Compound & Space group & Case & Method & Remark & Result & measured \\
\hline
potassium tin bromide (K$_{2}$SnBr$_{6}$) & P2$_{1}$/c & - & DFT (PBEsol) & - & theoretical direct band gap 1.713 eV & - \\
Pb$_{2}$SbTaO$_{6}$ & Amm2 & - & DFT (PBEsol) & - & average electron effective mass 0.61 m_0 & - \\
LuZrNO$_{2}$ & Pmma & - & DFT (PBE) & - & hole eff. mass (directional harmonic avg.) 0.517 m_0 & - \\
Y$_{2}$STe$_{2}$ & P$\bar{6}$m2 & - & HSEsol & - & theoretical bandgap 1.47 eV & - \\
ordered Ga$_{1.5}$Al$_{0.5}$O$_{3}$ & R3 & under uniaxial strain of +0.75% in the [0001] direction & GLLB-SC & - & theoretical bandgap 5.66 eV & Ga1.5Al0.5O3 (alloy, monoclinic beta, C2/m): band gap = 5.15 eV (film, XPS energy loss onset) \\
WTaSeTe$_{3}$ & Pm & - & PBE+D3(BJ) & - & electronic density of states near the Fermi level (within about 0.4 eV) 0.412 states/eV per atom & - \\
corundum-type Ga$_{2}$O$_{3}$ & - & under uniaxial strain of -1.2% in the [11$\bar{2}$0] direction & PET-OMAD-S (machine-learned potential) & - & energy difference ΔE with respect to the unstrained lattice 1.202 meV/atom; applied uniaxial stress (σ > 0 for tension) -3.282 GPa & - \\
ordered Ba$_{0.75}$Sr$_{0.25}$Te & Pm$\bar{3}$m & under uniaxial strain of +2% in the [110] direction & MACE-MPA-0 (machine-learned potential) & - & energy difference ΔE with respect to the unstrained lattice 2.120 meV/atom; applied uniaxial stress (σ > 0 for tension) 0.794 GPa & - \\
cesium lead cadmium chloride (Cs$_{2}$PbCdCl$_{6}$) & P4/mmm & +1% equibiaxial strain in (001), other strain components zero & HSE06@PBE & - & theoretical direct band gap 3.135 eV & - \\
yttrium indium nitride (YInN$_{2}$) & P4/nmm & +0.75% isotropic strain within the (001) plane & DFT (PBE) & - & lowest zone-center optical phonon frequency (negative if imaginary) 79.20 cm⁻¹ & - \\
CdMnSSe & Cm & - & DFT (PBE) & - & average electron effective mass 0.07 m_0 & - \\
silver copper chloride (Ag$_{3}$Cu$_{2}$Cl$_{5}$) & C2/m & -2% isotropic strain within the (010) plane & DFT (PBEsol) & doubtful & avg. in-plane stress (+ = tension) -0.785 GPa & - \\
ordered RuGe$_{0.75}$Sn$_{0.25}$ & R3 & - & PET-MAD-S 1.6+D3(BJ) (machine-learned potential) & - & Hill-averaged shear modulus G$_{H}$ 70.87 GPa; aggregate Young's modulus Y (VRH) 184.7 GPa; second-order elastic constant C$_{11}$ 256.5 GPa; second-order elastic constant C$_{12}$ 110.6 GPa; second-order elastic constant C$_{13}$ 102.0 GPa; second-order elastic constant C$_{33}$ 262.3 GPa & - \\
TaNbAsP & Imm2 & at 5 GPa & DFT (PBE) & - & theoretical bandgap 0.00 eV & - \\
lead tin sulfide (PbSnS$_{2}$) & P3m1 & at the lattice parameters of PbZnS$_{2}$ & rev-vdW-DF2 & - & electronic density of states near the Fermi level (within about 0.2 eV) 0.373 states/eV per atom; mean Fermi velocity ⟨v$_{F}$⟩ 3.848 10⁵ m/s & - \\
ordered Sc$_{0.75}$Al$_{0.25}$N & Pm$\bar{3}$m & - & r2SCAN meta-GGA & - & cell volume per atom 10.7 A^3/atom & - \\
CsKPtF6 & F-43m & - & DFT (PBE) & doubtful & lowest zone-center optical phonon frequency (negative if imaginary) -55.12 cm⁻¹ & - \\
titanium aluminum indium carbide (Ti$_{6}$AlInC$_{2}$) & Pmma & - & PET-OMat-S (machine-learned potential) & - & cell volume per atom 14.9 A^3/atom & - \\
Hf$_{2}$SSe$_{2}$Te & P3m1 & at the lattice parameters of Mo$_{2}$SSe$_{2}$Te & rev-vdW-DF2 & - & mean nearest-neighbour (NN) spacing 2.618 Å; average distance from the Hf site to its 6 nearest neighbors 2.661 Å & - \\
FeSi & Pm-3m & - & RPBE & doubtful & electronic density of states near the Fermi level (within about 0.2 eV) 0.203 states/eV per atom & - \\
intermetallic Mn$_{2}$Pd$_{3}$Ni$_{3}$ & P$\bar{4}$m2 & - & DFT (PBEsol) & - & electronic density of states near the Fermi level (within about 0.2 eV) 0.931 states/eV per atom; spin polarization ratio near the Fermi energy -24.22 %; max. atomic spin moment m$_{s}$ 3.688 μB & - \\
ordered MgS$_{0.5}$Se$_{0.5}$ & P3m1 & at 2 GPa & DFT (PBE) & - & cell volume per atom 24.0 A^3/atom & - \\
sodium lithium niobium oxide (NaLiNb$_{2}$O$_{6}$) & R3 & - & DFT (PBEsol) & - & unit cell dimension a 5.273 Å; c 14.82 Å; crystal density 4.352 g cm⁻³; mean nearest-neighbour (NN) spacing 1.962 Å; minimum distance from Li to its nearest neighbors 2.205 Å; largest Li–ligand distance in the first coordination shell 2.273 Å & - \\
face-centered cubic Ir & - & - & DFT (PBE) & - & cell volume per atom 14.5 A^3/atom & volume = 14.15 Å³/atom (diffraction) \\